First-principles data

| formula | symmetry | case | functional | remark | result | experiment |
|---|---|---|---|---|---|---|
| Hf3ZrSe12 | Cm | - | r2SCAN+D3(BJ) | - | formation energy -1.20 eV per atom | - |
| ZrSe2I2 | C2/m | freestanding sheet, 4 layers | r2SCAN+D3(BJ) | - | ionization potential 5.94 eV | - |
| Pt5GaBi | P4/mmm | Pb-for-Bi substitution, 1 in 4 | r2SCAN+SOC | - | substitution energy -0.31 eV | - |
| (110)-oriented Mg2SSe surface | I-42d | 10.2 Å film | PBEsol+D3 | - | ionization potential 6.05 eV | - |
| (11-20)-oriented In5NP2Sb2 surface | R3m | 6.3 Å film | r²SCAN | doubtful: the cells may differ in a second way, such as a distortion that only some of them made, so their differences needn't come from the stated change | ionization potential 5.09 eV | - |
| TiAgAl2 | P4mm | (110) surface, 8.4 Å film | HSE06 | - | work function 4.05 eV | - |
| B2 IrAl | - | Ge-for-Ir substitution, 1 in 16 | GGA-PBEsol | - | substitution energy 3.11 eV | - |
| (001)-oriented CuZrF6 surface | C2/m | 8.3 Å film | r²SCAN | - | net magnetic moment 0.12 μB per atom | - |
| Y2Pt3AlSi4 | P-4m2 | neutral Pt vacancy defect (4-fold site), 30-atom cell, from the pure elements | HSE06 | doubtful: it includes the strain energy of another functional's geometry | formation energy 3.58 eV | - |
| Ti4Ta2CoNi | P4/mmm | - | mBEEF | doubtful: it includes the strain energy of another functional's geometry | energy of mixing from Ti2TaNi and Ti2TaCo in the P4/mmm structure 0.329 meV/atom | - |
| Ba2CuO3 | Immm | Pd-for-Cu substitution, 1 in 5 | r2SCAN+SOC | doubtful: it includes the strain energy of another functional's geometry | substitution energy -0.26 eV | - |
| HgSe | C2 | - | PBEsol0 | - | theoretical band gap 1.66 eV | HgSe (F-43m): band gap = 0.0 eV (zero-gap material) |
| Ca2MgSbBi | Cmc2_1 | neutral Sb vacancy defect, 30-atom cell, from the pure elements | optB86b-vdW | doubtful: it includes the strain energy of another functional's geometry | formation energy 3.53 eV | - |
| Ti3O4 | I4/mmm | S-for-O substitution (4-fold site), 1 in 20 | N12 | - | density of states within about 0.4 eV of the Fermi level 0.458 states/eV per atom | - |
| FeRhNi6 | P4/mmm | Co-for-Fe substitution, 1 in 4 | GGA-PBEsol | - | density of states within about 0.4 eV of the Fermi level 1.335 states/eV per atom; spin polarisation near the Fermi level -49.18 %; net spin moment of the cell 29.52 μB; largest spin moment on one atom 2.889 μB | - |
| (110)-oriented TiVRhGa surface | F-43m | 6.5 Å film | HSE06 | doubtful: this k-mesh is coarse for a metal | work function 4.41 eV | - |
| Ga7P3As4 | R3m | neutral As vacancy defect (site 2 of 4), 42-atom cell | r²SCAN | - | mean outward shift of the defect site's first shell of neighbours -0.280 Å; largest shift of a host atom 0.619 Å | - |
| GaAl5P3Sb3 | Pmm2 | - | GGA-PBEsol | - | volume 24.4 Å³ per atom | - |
| CuAu-ordered CuInS2 | - | Ge-for-Cu substitution, 1 in 8 | GGA-PBEsol | - | theoretical widest gap near the Fermi level 0.337 eV; theoretical gap between filled and empty levels 0.000 eV | undoped CuInS2 (I-42d): band gap = 1.56 eV (powder, optical transmission) |
| Ba3CaMg2 | P4/mmm | neutral Mg vacancy defect, 24-atom cell, from the pure elements | r²SCAN | - | formation energy 0.60 eV | - |
| SrLaCu2Sb2 | P-3m1 | Ca-for-La substitution, 1 in 4 | optB88-vdW | - | density of states within about 0.4 eV of the Fermi level 0.395 states/eV per atom | - |
| Ti2AlN | P6_3/mmc | Mo-for-Al substitution, 1 in 8 | r2SCAN+SOC | - | substitution energy 1.35 eV | - |
| (001)-oriented pyrite CoS2 surface | - | 5.4 Å film | GGA-PBEsol | - | net magnetic moment 0.33 μB per atom | - |
| Yb2Pd2In | P4/mbm | neutral Pd vacancy defect, 40-atom cell | MVS | - | density of states within about 0.4 eV of the Fermi level 0.434 states/eV per atom | - |
| CdBr2 | R-3m | - | HSE12s | - | theoretical band gap 4.22 eV | - |
| Ba2SrCd6N6 | P-31m | - | r²SCAN | - | energy of mixing from SrCd2N2 and BaCd2N2 in the P-3m1 structure 8.503 meV/atom | - |
| InGaAl5P7 | R3m | neutral P vacancy defect (site 5 of 7), 42-atom cell | HSE06 | doubtful: the run may have ended in a false, metastable or unconverged electronic or spin state | theoretical widest gap near the Fermi level 0.414 eV; theoretical gap between filled and empty levels 0.000 eV; net spin moment of the cell 0.500 μB; largest spin moment on one atom 0.049 μB | - |
| Ta3IrRh2 | P4/mmm | neutral Ta vacancy defect (next to 8 Rh and 4 Ta), 24-atom cell | HSE12s | - | density of states within about 0.4 eV of the Fermi level 0.587 states/eV per atom | - |
| (110)-oriented Sr3CaZn2 surface | P4/mmm | 8.2 Å film | r2SCAN+SOC | doubtful | density of states within about 0.2 eV of the Fermi level 0.939 states/eV per atom | - |
| BaPt2Cd4 | P4_2/mnm | Li-for-Cd substitution, 1 in 16 | MACE-MPA-0 (machine-learned potential) | - | substitution energy -0.21 eV | - |
| Cd3Sn2PbAs3Sb3 | Cm | - | r²SCAN | - | transverse speed of sound in a polycrystal 1.731 km/s; elastic Debye temperature 181.5 K | - |
| (0001)-oriented BaPb3 surface | R-3m | 5.7 Å film | LDA | doubtful: it includes the strain energy of another functional's geometry | surface energy 0.47 J/m² | - |